First-principles data

PBE predicts that the (11-20) surface of antimony arsenide (SbAs) (R3m, no. 160) (thickness t = 8.1 Å) has a calculated Eg of 0.00 eV. Measurements on bulk SbAs (R3m) find a band gap of 0 eV (metallic, no gap).
PBE predicts that the ScGaMgO4 (11-20) surface (R3m, no. 160) (thickness t = 6.7 Å) has a calculated Eg of 3.09 eV.
HSE06@PBE gives GaAl2P3 (P3m1) a calculated Eg of 2.26 eV.
PBE gives the (110) surface of chalcopyrite CuGaS2 (I-42d) (3.8 Å film) a calculated Eg of 2.06 eV. Measurements on bulk CuGaS2 (I-42d) find a band gap of 2.35 eV (powder, 295 K, diffuse reflectance).
r2SCAN gives MgGeTiSnO6 (R3, no. 146) a calculated Eg of 1.58 eV.
HSEsol predicts that the (110) surface of galena (lead sulfide) (Fm-3m, no. 225) (thickness t = 12.5 Å) has a calculated Eg of 1.53 eV. Experiment gives bulk PbS (Fm-3m) a band gap of 0.41 eV (powder, diffuse reflectance).
SCAN gives In5GaAl2P6Sb2 (Fmm2, no. 42) a calculated Eg of 0.56 eV.
HSE06@PBE predicts that the (100) surface of InBAsP (Pmn21) (7.4 Å film) has a calculated Eg of 1.77 eV.
PBE0@PBE gives rock-salt zinc oxide (Fm-3m, no. 225) a calculated Eg of 3.45 eV. Measurements on ZnO (phase not stated) find a band gap of 3.2 eV (near room temperature).
PBE0@PBE predicts that NaCl-type barium oxide has a calculated Eg of 4.28 eV. As measured, BaO (Fm-3m) has a band gap of 3.9 eV.
HSE06@PBE predicts that tetragonal zirconia has a calculated Eg of 6.06 eV. Experimentally, it has a band gap of 5.8 eV (tetragonal).
PBEsol gives the (100) surface of Pt4Pd (C2/m) (4.0 Å film) a calculated Eg of 0.00 eV.
HSE06@PBE gives InGaAlAs3 (P3m1) a calculated Eg of 0.90 eV.
HSE06@PBE gives mercury indium sulfide (HgIn2S4) (Fd-3m, no. 227) a calculated Eg of 1.24 eV. Experiment gives it a band gap of 1.64 eV (300 K, optical transmission).
revPBE gives a free-standing 2D crystal of CdI2-type magnesium iodide (number of layers: 1) a calculated Eg of 3.75 eV.
HSE06@PBE predicts that the alpha-quartz silica (0001) surface (thickness t = 10.9 Å) has a calculated Eg of 5.66 eV. As measured, bulk SiO2 (quartz, P3121) has a band gap of 9.0 eV (approximate).